DFT results

Crystal & Theory & C$_{44}$ [GPa] & Poisson's ratio from the Hill-averaged bulk and shear moduli & Isotropic aggregate V$_{P}$ [km/s] & Transverse acoustic velocity v$_{T}$ in polycrystalline form [km/s] & Debye temperature Θ$_{D}$ from the average sound velocity [K] & measured \\
\hline
CsCl-type YZn & DFT-PBEsol & 47.07 & 0.277 & 4.381 & 2.434 & 288.8 & C44 = 47.3 GPa (single crystal, single-crystal measurement), Debye temperature = 307 K (from the elastic constants, on a single crystal) \\